- Sc2PBr2Cl in Pmmm, no. 47, +2% biaxial strain in the (010) plane: PET-OMat-S (machine-learned potential) volume per atom 25.8 A^3/atom
- MgSiO3 in C2/m, no. 12, +1.5% uniaxial strain along [010]: rigid-ion Morse (force field) volume per atom 10.2 A^3/atom; vs experimental value: unstrained MgSiO3 (Pbca): volume 10.43 Å³/atom (diffraction)
- Sr2ZrTiO6 in P4/mmm, no. 123, at 3 GPa: PET-OMAD-S (machine-learned potential) volume per atom 12.7 A^3/atom
- Sc in P6/mmm, no. 191: r2SCAN volume per atom 24.6 A^3/atom; vs experimental value: Sc (P63/mmc): volume 24.97 Å³/atom (diffraction)
- ZrTa3Si4 in Cmc21: r2SCAN volume per atom 15.7 A^3/atom
- ordered GaSe0.5S0.5 in P-3m1, no. 164: r2SCAN+rVV10 volume per atom 23.1 A^3/atom
- ordered Mg0.5Zn0.5O in Pmn21, no. 31: PBE volume per atom 12.3 A^3/atom
- ordered Cd0.25Zn0.75O in Cm, no. 8: PBE volume per atom 13.5 A^3/atom
- rock-salt CdS in Fm-3m: LDA volume per atom 19.0 A^3/atom; vs experimental value: CdS (F-43m): volume 24.81 Å³/atom (diffraction)
- HfGeO4 in P-4m2, no. 115: r2SCAN volume per atom 10.5 A^3/atom; vs experimental value: HfGeO4 (I41/a): volume 10.34 Å³/atom (diffraction)
- Hf3CN2 in P-3m1, no. 164: MS2 volume per atom 11.8 A^3/atom
- NaGe2N3 in Cmc21, no. 36: r2SCAN+D3(BJ)-ATM volume per atom 12.1 A^3/atom
- EuInO2Cl in Cmcm, no. 63: PBE+U volume per atom 21.8 A^3/atom
- Zr2TiPdSi4 in Pm, no. 6: r2SCAN volume per atom 16.8 A^3/atom
- In4As3Sb in Pmm2: PBEsol volume per atom 29.8 A^3/atom
- In3AlSb2As2 in R3m, no. 160: PET-MAD-S 1.6 (machine-learned potential) volume per atom 30.1 A^3/atom
- InP in I4/mcm, no. 140: PET-OMAD-S (machine-learned potential) volume per atom 20.1 A^3/atom; vs experimental value: InP (F-43m): volume 25.27 Å³/atom (diffraction)
- ordered HgS0.75Te0.25 in I-42m, no. 121, +1.2% biaxial strain in the (001) plane: Stillinger-Weber (force field) volume per atom 27.3 A^3/atom
- RuCoNi2Si8 in R3m, no. 160: GFN1-xTB (tight binding) volume per atom 14.9 A^3/atom
- InGa3N2AsP in Cm, no. 8: PBEsol volume per atom 17.2 A^3/atom
- B1 CdO: PBEsol volume per atom 12.9 A^3/atom; vs experimental value: volume 12.94 Å³/atom (diffraction)
- ordered GeS0.25Se0.75 in Imma, no. 74: SevenNet-l3i5 (machine-learned potential) volume per atom 23.0 A^3/atom
- MnMoCN in P-6m2, no. 187: PBEsol volume per atom 9.1 A^3/atom
- SnC3 in P-6m2: r2SCAN+rVV10 volume per atom 15.8 A^3/atom
- Co2Ni in Cm, no. 8, +3% uniaxial strain along [001]: EAM (force field) volume per atom 11.5 A^3/atom
- rock-salt ZrN in Fm-3m: LDA volume per atom 11.6 A^3/atom; vs experimental value: volume 11.99 Å³/atom (diffraction)
- ordered Si0.5Ge0.5 in P-6m2, no. 187: Tersoff (force field) volume per atom 21.3 A^3/atom
- Al4P2AsSb in Pmm2, no. 25: PBE+D3(BJ) volume per atom 22.9 A^3/atom
- ordered Mg0.5Zn0.5Se in P3m1, no. 156, P3m1 order with 50% unlike pairs: PET-MAD-S 1.6+D3(BJ) (machine-learned potential) volume per atom 24.1 A^3/atom
- hexagonal Y2O3 in P-3m1, no. 164, +1% biaxial strain in the (11-20) plane: MS2 volume per atom 13.6 A^3/atom; vs experimental value: unstrained Y2O3 (Ia-3): volume 14.87 Å³/atom (diffraction)
- RhCoAl2 in P4/mmm, no. 123, -0.75% uniaxial strain along [100]: MACE-MPA-0 (machine-learned potential) volume per atom 12.6 A^3/atom
- ordered Ga0.5Al0.5As in P3m1, no. 156, +2.4% biaxial strain in the (0001) plane: CHGNet 0.3.0 (machine-learned potential) volume per atom 24.1 A^3/atom